First-principles data

compound, space group, case, measured, method, remark, result
GeAsSe, -, 2D slab, -, r²SCAN+rVV10, doubtful: it includes the strain energy of another functional's geometry, formation energy from the elements -0.1 eV atom⁻¹
c-TiS2, -, (001)-plane biaxial strain: +1.5%, unstrained TiS2 (C2/m): volume 39.12 Å³/atom (diffraction), MACE-MPA-0 (machine-learned potential), -, V/N 20 Å³ per atom
RuHfSr2O6, P4/mbm, "(001) biaxial strain, ε∥ = +2%, ε⊥ = 0", -, DFT (LDA), -, density of electronic states g(E) within roughly 0.4 eV on either side of the Fermi level 0.406 states/eV per atom; energy difference ΔE with respect to the unstrained lattice 12.20 meV/atom; avg. in-plane stress (+ = tension) 7.920 GPa
C15 LaRh2, Fd-3m, -, -, DFT-r2SCAN, doubtful, density of electronic states g(E) within roughly 0.2 eV on either side of the Fermi level 0.448 states/eV per atom
GaTlPAs, Pmm2, -, -, DFT-PBEsol, -, V/N 25 Å³ per atom
Zn2SSe, R3m, at 3 GPa, -, DFT-PBEsol, -, enthalpy relative to the P3m1 phase -1.79 meV/atom
NbErC2, R-3m, -, -, DFT-PBEsol, -, N(EF) 1.759 states/eV per atom; average vF 0.957 10⁵ m/s; spin polarisation of the electronic states near the Fermi level -89.14 %; largest single-site spin moment (m_max) 2.735 Bohr magnetons
Zn2NaBO3F2, C2, at 5 GPa, -, SevenNet-0 (machine-learned potential), -, enthalpy relative to the R32 phase -65.10 meV/atom
rock-salt HfC, -, -, "a = 4.641 Å, density 12.7 g/cm³ (ceramic, 298 K)", DFT-r2SCAN, -, a-axis lattice constant 4.634 angstrom; theoretical density 12.72 g/cm³; avg. NN distance rNN 2.317 angstrom
orthorhombic PtSi, -, -, -, PET-OMAD-S (machine-learned potential), -, GH 66.19 GPa; isotropic Young's modulus in the Voigt–Reuss–Hill (VRH) scheme 177.8 GPa
Al7GaAs8, C2/m, under uniaxial strain of -2.25% in the [100] direction, -, DFT-PBEsol, -, first-shell Al bond distance (max.) 2.928 angstrom; ⟨ε⊥⟩ 0.607 %
CuAg3Co2, P2/m, at 1.5 GPa, -, DFT-PBEsol, -, density of electronic states g(E) within roughly 0.2 eV on either side of the Fermi level 0.920 states/eV per atom; spin polarisation of the electronic states near the Fermi level -67.31 %; largest single-site spin moment (m_max) 1.708 Bohr magnetons
Hf2LaKO6, Fm-3m, at 12 GPa, -, MACE-MPA-0 (machine-learned potential), -, V/N 13 Å³ per atom
SnBi2CaO6, R-3, -, -, AM05, -, V/N 15 Å³ per atom
AlScLu2O6, R3, -, -, MACE-MPA-0 (machine-learned potential), -, GH 82.31 GPa; isotropic Young's modulus in the Voigt–Reuss–Hill (VRH) scheme 207.9 GPa; maximum phonon frequency at Γ (simulation cell) 669.5 1/cm; energy relative to the R-3 ordering with 73% unlike pairs 24.14 meV/atom; Poisson's ratio (Voigt–Reuss–Hill average) 0.263; longitudinal sound velocity vl (polycrystalline) 5.910 km/s
Ga2Sc5N7, C2/m, -, -, SevenNet-l3i5 (machine-learned potential), -, formation energy from the elements -1.4 eV atom⁻¹